DFT results

[PBEsol+SOC] tetragonal CsNiC₂N₂Cl [I4/mmm]: largest spin moment on one atom = 1.472 μB, largest orbital moment on one atom, in size = 0.105 μB
[DFT-HSE06] L12 uranium trialuminide, (111) slab, 4.9-Å-thick slab (remark: not the ground state; doubtful: differences from other cells or methods may come from unequal k-meshes, smearings or other settings): largest spin moment on one atom = 2.198 μB
[DFT-HSE06] monoclinic TiMnS₄ [P2/m]: largest spin moment on one atom = 3.351 μB
[MGGAC] monoclinic CrPS₄ (chromium thiophosphate) [C2/m]: largest spin moment on one atom = 2.980 μB [lab value: ordered moment 2.8 μB (for Cr, give or take 0.1, at 3 K, by neutron diffraction, on a powder)]
[r2SCAN0] Ba3SrCu2Si4O14 [Cm]: largest spin moment on one atom = 0.820 μB, energy of mixing from Ba2CuSi2O7 and Sr2CuSi2O7 in the P-421m structure = -0.258 meV/atom
[SOGGA11] rhombohedral BaMnF₆ [R3̄m]: largest spin moment on one atom = 2.670 μB
[r2SCAN+rVV10] monoclinic PdCuBr₆ [C2/m]: largest spin moment on one atom = 0.483 μB
[r2SCAN0] keatite (silica), fluorine-for-oxygen substitution (FO) (site 1 of 3), on 1 of 24 sublattice sites (remark: doubtful: differences from other cells or methods may come from unequal k-meshes, smearings or other settings): largest spin moment on one atom = 0.140 μB